W3Ta4ZrC8 (No. 160), (0001) biaxial strain, ε = -1.6%
functional: DFT-PBEsol
lattice constant a: 3.086 Å
lattice constant c: 62.28 Å
density: 14.19 g/cm³
mean distance to the nearest neighbour: 2.186 Å
shortest distance from W to its first shell of neighbours: 2.151 Å
longest distance from W to its first shell of neighbours: 2.207 Å

Ru5Pt (Pmmn), +1.5% biaxial strain in the (001) plane
functional: DFT-r2SCAN
longest distance from Ru to its first shell of neighbours: 2.765 Å
strain normal to the (001) plane: -0.980 %

AlGaIn2Sb4 (No. 156), (11-20) biaxial strain, ε = -3.6%
functional: PBE+D3(BJ)
volume: 30.9 Å³ per atom

CdCl2 (P-4m2)
functional: HSEsol
calculated band gap: 4.20 eV
lab value: CdCl2 (R-3m): band gap = 6.4 eV (single crystal, near-normal-incidence reflectance)

WTi2CN2 (No. 44)
functional: PET-OMAD-S (machine-learned potential)
bulk modulus: 282 GPa

Cd6Se5Te (No. 146)
functional: r2SCAN+D3(BJ)
remark: doubtful: it includes the strain energy of another functional's geometry
formation energy: -0.68 eV per atom

wurtzite cuprous chloride, (0001) plane strained biaxially by +1%, remaining dimensions unchanged
functional: GFN1-xTB (tight binding)
lowest optical phonon at the zone centre (negative if imaginary): 52.64 cm⁻¹

W2AlN3 (Immm), at 16 GPa
functional: SCAN
density of states within about 0.2 eV of the Fermi level: 0.235 states/eV per atom

TaHfPb2O6 (No. 225)
functional: revTPSS
density of states at the Fermi level: 0.436 states/eV per atom

molybdenum(VI) oxide, two-dimensional structure, +2% equibiaxial in-plane strain
functional: DFT (LDA)
electron affinity: 6.80 eV

niobium phosphide (No. 187)
functional: DFT-PBEsol
density of states within about 0.2 eV of the Fermi level: 0.256 states/eV per atom
shear modulus (Hill average): 119.9 GPa
Young's modulus (Hill average): 299.7 GPa
elastic constant C11: 279.3 GPa
elastic constant C12: 120.6 GPa
elastic constant C13: 157.3 GPa

zirconium triselenide (No. 11), +1.5% [100] uniaxial strain, lateral dimensions fixed
functional: optB88-vdW
calculated smallest direct gap: 0.722 eV

Hf6TiC7 (R-3m)
functional: PW91
density of states within about 0.4 eV of the Fermi level: 0.156 states/eV per atom

indium(III) antimonide, uniaxial strain ε = -1.2% along [111]
functional: PET-MAD-S 1.6 (machine-learned potential)
volume: 34.8 Å³ per atom
lab value: unstrained InSb (F-43m): volume = 33.98 Å³/atom (diffraction)

Sn2PbSrO6 (No. 123)
functional: DFT-PBE
remark: doubtful
hole mass (harmonic mean over directions): 1.374 m_e

Nb2Pd3Se8 (No. 55), uniaxial strain ε = -3.6% along [100]
functional: DFT-PBEsol
remark: doubtful: the k-points may have missed a band edge, or a crossing of bands
calculated band gap: 0.43 eV

SnGeRhVSe6, two-dimensional structure
functional: MACE-MPA-0 (machine-learned potential)
formation energy: -0.39 eV per atom

CsCl-type sodium iodide
functional: DFT (LDA)
calculated smallest direct gap: 2.397 eV
lab value: NaI (Fm-3m): band gap = 5.8 eV

Au3Sb (Pmm2)
functional: PET-OMat-S (machine-learned potential)
volume: 20.2 Å³ per atom

Fe2Sr3O5I2 (No. 139)
functional: DFT-PBE
density of states within about 0.4 eV of the Fermi level: 0.285 states/eV per atom
spin polarisation near the Fermi level: -24.68 %
largest spin moment on one atom: 3.625 μB

vanadium dioxide(B) (No. 12), [010]–[001] shear strain: +5.4%
functional: DFT-PBEsol
magnetic moment: 0.33 μB per atom

Sb3InSe2Te4, two-dimensional structure, uniaxial strain εyy = +0.75%, y in-plane and ⊥ shortest lattice vector
functional: DFT-PBE
remark: doubtful
ionization energy: 4.96 eV

ZrSSe, two-dimensional structure
functional: DFT-r2SCAN
mean in-plane Young's modulus of the sheet: 73.29 N/m

MgZnTe2 (P3m1), +1.5% biaxial strain in the (11-20) plane
functional: DFT-PBEsol
remark: doubtful
mean electronic relative permittivity: 7.260
long-wavelength refractive index (mean over directions): 2.695

TaGe2Sb (No. 156)
functional: rSCAN
density of states within about 0.4 eV of the Fermi level: 0.467 states/eV per atom

silicon (No. 206)
functional: DFT-PBE
energy relative to the diamond structure: 158.1 meV/atom

CoMnSc (No. 38), (100) biaxial strain, ε = +1%
functional: r2SCAN+rVV10
magnetic moment: 1.07 μB per atom

NbTi3O8 (No. 71)
functional: DFT-PBEsol
remark: doubtful
density of states within about 0.4 eV of the Fermi level: 0.357 states/eV per atom

Al2YLaO6 (No. 155)
functional: DFT-PBE
calculated band gap: 4.60 eV

germanium monoselenide, two-dimensional structure
functional: DFT-HSE06
remark: doubtful: the k-points may have missed a band edge, or a crossing of bands
calculated smallest direct gap: 1.389 eV

TaK2SbO6 (No. 225)
functional: DFT-PBEsol
Poisson's ratio (Hill average): 0.224
longitudinal speed of sound in a polycrystal: 7.417 km/s
transverse speed of sound in a polycrystal: 4.424 km/s
elastic Debye temperature: 627.0 K

In6N2As3Sb (No. 156)
functional: PET-MAD-S 1.6 (machine-learned potential)
formation energy: -0.02 eV per atom